First-principles data

Within r²SCAN+rVV10, Ac3Cu3As4 in C2/m is found to have a volume of 24.0 Å³ per atom. ZnH2P2O5 in I4_1 was studied in DFT-PBE, where its volume equals 30.3 Å³ per atom. CsPaO3 in Fd-3m was studied in DFT (r2SCAN), where its volume equals 20.1 Å³ per atom. VCrB in Cmcm was studied in DFT (r2SCAN), where its volume equals 10.2 Å³ per atom. Zr2Br3Cl in Pm was studied in r²SCAN+rVV10, where its volume equals 24.6 Å³ per atom. Within r²SCAN+rVV10, CoC4N3 in R-3c is found to have a volume of 10.5 Å³ per atom. Within DFT (r2SCAN), ScFe6Be6 in Immm is found to have a volume of 10.6 Å³ per atom. Within DFT (r2SCAN), CePd4Al4 in P4/nmm is found to have a volume of 17.0 Å³ per atom. Within r²SCAN+rVV10, KCuThTe3 in Cmcm is found to have a volume of 32.6 Å³ per atom. SrCaSi in Pnma was studied in LAK, where its volume equals 33.9 Å³ per atom. Experiment gives it a volume of 30.63 Å³/atom (diffraction). GdZn3 in Pnma was studied in DFT-PBE, where its volume equals 18.9 Å³ per atom. Within DFT (r2SCAN), SrPt3Au2 in P6/mmm is found to have a volume of 19.6 Å³ per atom. Y3In in P6_3/mmc was studied in DFT (r2SCAN), where its volume equals 29.2 Å³ per atom. Within DFT (r2SCAN), CdSO4 in I-42m is found to have a volume of 11.9 Å³ per atom. As measured, CdSO4 (Pmn21) has a volume of 12.12 Å³/atom (diffraction). EuY2Pt2 in R-3 was studied in DFT (r2SCAN), where its volume equals 24.9 Å³ per atom. KLiB2O3F2 in R32 was studied in hybrid DFT (HSE06), where its volume equals 11.3 Å³ per atom. Within r²SCAN+U, Li3Ni2CoO6 in C2/m is found to have a volume of 8.3 Å³ per atom. Within DFT (r2SCAN), CsTlO2 in C2/c is found to have a volume of 22.2 Å³ per atom. RbLi2ScF6 in R-3c was studied in DFT (r2SCAN), where its volume equals 15.4 Å³ per atom. Within hybrid DFT (HSE06), LaAgTi2O6 in R32 is found to have a volume of 11.6 Å³ per atom. VNi6Ga in P4/mmm was studied in DFT (r2SCAN), where its volume equals 10.9 Å³ per atom. Within DFT-PBE, MnRhP in Pnma is found to have a volume of 13.2 Å³ per atom. Within DFT (r2SCAN), ScAsO4 in P4/nbm is found to have a volume of 10.2 Å³ per atom. NiWO4 in P2/c was studied in DFT (r2SCAN), where its volume equals 10.6 Å³ per atom. In experiments on it, the volume is 10.65 Å³/atom (diffraction).